DFT results

DFT (r2SCAN) gives Ca2Sn3O8 in C2/m an average volume per atom of 13.9 Å³/atom.

DFT (r2SCAN) predicts that SrAl6 in P4/mmm has an average volume per atom of 21.6 Å³/atom.

r2SCAN+U predicts that TlPb<sub>2</sub>Mg<sub>2</sub>V<sub>3</sub>O<sub>12</sub> in I4<sub>1</sub>/acd has an average volume per atom of 13.5 Å³/atom.

DFT (r2SCAN) predicts that Be<sub>4</sub>Al<sub>4</sub>C<sub>2</sub>Se<sub>3</sub>S<sub>3</sub> in Pmm2 has an average volume per atom of 15.8 Å³/atom.

r2SCAN+U predicts that TiTaO<sub>4</sub> in Pc has an average volume per atom of 11.3 Å³/atom.

r2SCAN+U predicts that Cu<sub>3</sub>Ta<sub>2</sub>O<sub>8</sub> in P-1 has an average volume per atom of 11.5 Å³/atom.

r2SCAN+U gives ZnNi<sub>2</sub>O<sub>4</sub> in I4<sub>1</sub>/amd an average volume per atom of 9.9 Å³/atom.

hybrid DFT (HSE06) gives MgTi4Ni4ZnGe5 in R3m an average volume per atom of 15.4 Å³/atom.

r2SCAN+U predicts that Y<sub>4</sub>Cr<sub>2</sub>TaSbO<sub>14</sub> in C2/m has an average volume per atom of 12.0 Å³/atom.

r2SCAN+rVV10 gives (NO)(BF<sub>3</sub>)(B<sub>2</sub>F<sub>7</sub>) in P1 an average volume per atom of 12.0 Å³/atom.

DFT (r2SCAN) predicts that MgZn<sub>3</sub>O<sub>4</sub> in P6<sub>3</sub>mc has an average volume per atom of 11.8 Å³/atom.

DFT (r2SCAN) gives MgNiSc<sub>3</sub>N<sub>4</sub> in Cmcm an average volume per atom of 11.5 Å³/atom.

Experiment gives In2O3 (Ia-3) a volume of 12.94 Å³/atom (diffraction). hybrid DFT (HSE06) predicts that cubic indium sesquioxide has an average volume per atom of 13.0 Å³/atom.

r2SCAN+rVV10 gives half-Heusler LiGaSn an average volume per atom of 21.4 Å³/atom.

r2SCAN+rVV10 predicts that LiMg<sub>4</sub>Cu<sub>4</sub>Ge<sub>4</sub> in P-43m has an average volume per atom of 15.9 Å³/atom.

Measurements on CrB4 (Immm) find a volume of 7.48 Å³/atom (293 K, diffraction). DFT (r2SCAN) gives CrB4 in Pnnm an average volume per atom of 7.3 Å³/atom.

hybrid DFT (HSE06) predicts that BaSrTi2O6 in P4/mmm has an average volume per atom of 12.2 Å³/atom.

DFT (r2SCAN) gives CdAl<sub>2</sub>SnSb<sub>4</sub> in I-4 an average volume per atom of 32.0 Å³/atom.

DFT (r2SCAN) predicts that Al4GeAs2Se in I-4 has an average volume per atom of 23.3 Å³/atom.

DFT (r2SCAN) gives CoCu3Be4 in Im-3m an average volume per atom of 9.3 Å³/atom.

rev-vdW-DF2 gives Rh<sub>3</sub>InBi<sub>2</sub> in P6<sub>3</sub>/mcm an average volume per atom of 21.1 Å³/atom.

r2SCAN+rVV10 predicts that PrSb3S6 in P21/m, No. 11 has an average volume per atom of 25.3 Å³/atom.

When Hg(IO3)2 (P21) is measured, the volume is 15.72 Å³/atom (diffraction). r2SCAN+rVV10 gives β-mercury(II) iodate an average volume per atom of 15.5 Å³/atom.

DFT-PBEsol gives Be<sub>9</sub>O<sub>6</sub>N<sub>2</sub> in P6<sub>3</sub>/mmc an average volume per atom of 6.9 Å³/atom.